Within the study of adsorption in BEEF-vdW (on RPBE's structures), a (011̄8)-oriented Ti₄C₃N surface in R3̄m, No. 166 is found to have a Bayesian error estimate σ for the adsorption energy of oxygen (BEEF-vdW) of 0.14 eV.
a (100)-oriented Ti₃N₂ surface in C2/m, No. 12 was studied in DFT-r2SCAN, where its surface energy σ equals 1.87 J m⁻².
Within DFT-HSE06, Ca₇ZnV₈O₁₆ in C2/m, No. 12 is found to have an average volume per atom of 11.3 A^3/atom.
Within DFT-r2SCAN, TiMo₃As₄ in Pm, No. 6 (remark: 49% if the elements aren't told apart) is found to have a percentage area of the main crystallographic form in the equilibrium habit of 29 %.
Zn₂GeSiN₄ in P2₁, No. 4 was studied in r2SCAN+rVV10, where its E_f equals -0.70 eV atom⁻¹.
a (113)-oriented Tb₂ZrAl₉ surface in P4/mmm, No. 123 was studied in DFT-r2SCAN, where its surface energy σ equals 1.29 J m⁻².
palladium diselenide (PdSe₂) in C2/c, No. 15 (compare: elements) was studied in DFT-PBEsol, where its V_0 (PBEsol) equals 19.16 A^3/atom and its PBEsol formation energy equals -0.338 eV atom⁻¹. When PdSe2 (Pbca) is measured, the volume is 21.20 Å³/atom (diffraction).
Within r2SCAN+rVV10, the (10-10) surface of wurtzite InN in P63mc is found to have a surface energy σ of 1.64 J m⁻².
Within RPBE, a (101̄7)-oriented Hf₂Nb₂C₃ surface in R3̄m, No. 166 is found to have a ΔE_ads of undissociated CO at the RPBE level of -1.98 eV.
Mg on In's site in ZnIn2SnP4 in I-42m was studied in a hydrogen-like model (on r2SCAN's band mass) (remark: a hydrogen-like estimate), where its energy of the defect's acceptor level (E_VBM = 0) equals 0.03 eV and its energy separation between the deepest defect level and the nearest band edge equals 0.03 eV.
Within DD-RSH-CAM with spin-orbit coupling, BaLa2ZnS5 in I4/mcm is found to have a calculated energy band gap of 2.62 eV.
Within DFT-r2SCAN, a (112)-oriented Pd₆CuSb surface in C2/m, No. 12 is found to have a surface energy σ of 1.31 J m⁻².
B11 ZrAg in P4/nmm, No. 129 was studied in RPA on RPBE's orbitals, for r2SCAN's lowest face, where its E_surf (RPA) equals 1.52 J m⁻².
Within DFT-r2SCAN, a (011̄2)-oriented Hf₃Co₈Ga surface in R3m, No. 160 is found to have a surface energy σ of 2.40 J m⁻².
rocksalt barium monosulfide was studied in derived from a search for surface states (r2SCAN+rVV10), where its surface band gap as a percentage of the bulk gap at the semi-local level equals 93 %.
Within G0W0 with spin-orbit coupling, Cd₄SiSe₆ in Cc, No. 9 is found to have a calculated energy band gap of 2.05 eV. In the lab, it shows a band gap of 1.95 eV (monoclinic).
a (0001)-oriented RbCeTe₂ surface in R3̄m, No. 166 was studied in r2SCAN+rVV10, where its surface energy σ equals 0.54 J m⁻².
Cu₂GeTeS₂ in Cc, No. 9 was studied in DFT-r2SCAN, where its volumetric mass density equals 5.18 g cm⁻³, its decomposition energy ΔE_d (compound minus competing phases) equals 64 meV atom⁻¹ and its crystal binding energy relative to isolated atoms equals 3.57 eV atom⁻¹.
rosiaite-type calcium metaantimonate was studied in an optimally tuned hybrid (PBE-based, with a spin-orbit correction), where its calculated energy difference ΔE_g between the smallest direct and fundamental band gaps using the optimally tuned (OT) hybrid equals 0.35 eV.
Ca₃Ga₂O₆ in I4/mmm, No. 139 was studied in DFT-r2SCAN, where its volumetric mass density equals 4.39 g cm⁻³, its decomposition energy ΔE_d (compound minus competing phases) equals 68 meV atom⁻¹ and its crystal binding energy relative to isolated atoms equals 5.31 eV atom⁻¹.
Within RPBE, a (111)-oriented Cu₇Ge surface in Fm3̄m, No. 225 (remark: relaxed again to a volume 8% larger than its try's) is found to have a DFT-RPBE adsorption energy E_ads of O of 0.98 eV.
Within DFT-HSE06, YScO3 in Ibca is found to have a calculated lowest direct bandgap of 5.64 eV.
Within DFT-r2SCAN, LaYO₂(O₂) in Cm, No. 8 (remark: without LO-TO splitting) is found to have a top zone-centre optical mode of 853 cm-1.
Within DFT-r2SCAN, TlSbO₃ in R3̄, No. 148 is found to have a bulk elastic modulus of 31 GPa.
Within DFT-r2SCAN, Y₂AuS in Cmcm, No. 63 is found to have an E_f of -1.60 eV atom⁻¹.
Interstitial F in ZnGa2SiAs4 in I-42m was studied in the study of a defect in DD-RSH-CAM (with r2SCAN's lattice and size correction), where its depth of the defect donor level below the conduction band edge (DD-RSH-CAM functional) equals 1.37 eV, its acceptor charge transition level (CTL) of the defect above E_V in DD-RSH-CAM equals 0.45 eV and its DD-RSH-CAM depth of the defect's deepest level from the nearer band edge equals 0.45 eV.
Within DFT-r2SCAN, Ca₂MnTaO₆ in P1̄, No. 2 is found to have a largest site-resolved magnetic moment of 3.25 μ_B, a magnetisation μ_0M of 0.00 T and an energy by which FM order is favored over the best competing order of -9 meV per magnetic atom.
Within optB86b-vdW, Ga₈AsP₇Se₃₂ in I222, No. 23 is found to have a magnetic moment per atom of 0.00 Bohr magnetons per atom.
Within DFT-r2SCAN, a neutral O vacancy in Gd2BiO2 in I4/mmm (O-rich) is found to have an E_f of 6.22 eV.
Within DFT-r2SCAN, the (111) surface of Y3InO6 in Ia-3 is found to have a surface energy σ of 1.01 J m⁻².
Within DFT-r2SCAN, a (311)-oriented CuNi₂O₄ surface in Fd3̄m, No. 227 is found to have a surface energy σ of 1.25 J m⁻².
a (320)-oriented orthorhombic magnesium tin nitride surface was studied in r2SCAN+rVV10 (remark: may be polar), where its surface energy σ equals 2.06 J m⁻².